## rhombohedral perovskite NbKO$_3$, uniaxial strain ε = -2% along [0001]
PET-MAD-S 1.6 (machine-learned potential) results
strain energy per atom: 3.039 meV per atom
tension-positive uniaxial stress: -3.797 GPa

## orthorhombic SiS$_2$, uniaxial strain ε = -0.75% along [010]
PBE+D3(BJ) results
average electron effective mass: 0.90 m0

## AsNbO$_4$ (P$\bar{1}$)
MACE-MPA-0+D3(BJ) (machine-learned potential) results
lowest zone-center optical phonon frequency (negative if imaginary): 62.78 1/cm

## CdZnAsI (P3m1)
HSE results
calculated VBM–CBM gap: 0.99 eV

## Mo$_2$W$_2$SeTe$_7$ (P3m1)
rev-vdW-DF2 results
calculated minimum direct energy gap: 0.756 eV

## barium zirconium tin oxide Ba$_2$ZrSnO$_6$ (P4/mmm)
GGA-PBE results
atomic volume: 14.8 Å³ per atom

## niobium titanium nitride Nb$_2$TiN$_3$ (I4/mmm)
GGA-PBE results
average DOS within approximately ±0.2 eV of the Fermi level: 0.460 states/eV per atom

## lutetium hafnium niobium oxide LuHf$_2$NbO$_8$ (Cmm2), lattice fixed to that of TiHf$_2$NbO$_8$
LDA results
average nearest-neighbour interatomic distance: 1.974 Å
mean distance d$_{avg}$ of the 6 nearest atoms from the Lu site: 2.113 Å

## WSSe, sheet
HSE06@PBE results
calculated minimum direct energy gap: 2.410 eV

## indium silver oxide InAg$_3$O$_2$ (Cmme)
LDA results
average DOS within approximately ±0.4 eV of the Fermi level: 0.148 states/eV per atom

## alpha-SnO (P4/nmm)
PBEsol+D3(BJ) results
remark: without LO-TO splitting
highest Γ-point phonon frequency: 478 1/cm

## KFeCr2O8 (C2/m), -2% biaxial strain in the (001) plane
GGA-PBE results
atomic volume: 15.7 Å³ per atom

## tin platinum sulfide SnPtS$_4$ (P$\bar{3}$m1), ε$_{biax}$ = +2.25% in the (0001) plane
PBE+D3(BJ) results
a-axis lattice constant: 3.697 Å
lattice parameter c: 10.25 Å
ρ$_{calc}$: 6.049 g/cm3
average nearest-neighbour interatomic distance: 2.506 Å
shortest Sn–X distance (X in the first shell): 2.588 Å
longest Sn–neighbour distance in the first coordination sphere: 2.588 Å

## indium antimonide InSb
GGA-PBE results
remark: without LO-TO splitting
highest Γ-point phonon frequency: 165 1/cm
measured: highest zone-centre phonon 180 cm⁻¹ (zinc blende, Raman spectroscopy)

## monoclinic ordered In0.25Ga0.25Al0.5N (Cm)
HSE06@PBE results
calculated minimum direct energy gap: 3.085 eV

## CoBr2 (P-3m1)
rev-vdW-DF2 results
lowest zone-center optical phonon frequency (negative if imaginary): 95.20 1/cm